{"compound": "Al2TeSe", "space_group": "R3m", "method": "PBE+D3(BJ)", "remark": "doubtful", "effective mass of electrons [m₀]": 0.39}
{"compound": "β-quartz GeO₂", "method": "HSE06+D3(BJ)-ATM", "calculated minimum vertical band gap [eV]": 5.352, "measured": "GeO2 (rutile, P42/mnm): band gap = 4.6 eV (single crystal, spectroscopic ellipsometry)"}
{"compound": "MoWS2Te2", "space_group": "P-6m2", "system": "-0.75% biaxial strain in the (0001) plane", "method": "MACE-MPA-0+D3(BJ) (machine-learned potential)", "lowest ω_opt(Γ) (< 0 if imaginary) [cm-1]": 16.27}
{"compound": "Mo1 S1 Se3 W1", "space_group": "No. 156", "system": "-2.25% biaxial strain in the (0001) plane", "method": "PET-MAD-S 1.6+D3(BJ) (machine-learned potential)", "ΔE vs. the undeformed cell [meV/atom]": 15.12, "average of the two in-plane principal stresses (tension taken as positive) [GPa]": -5.607}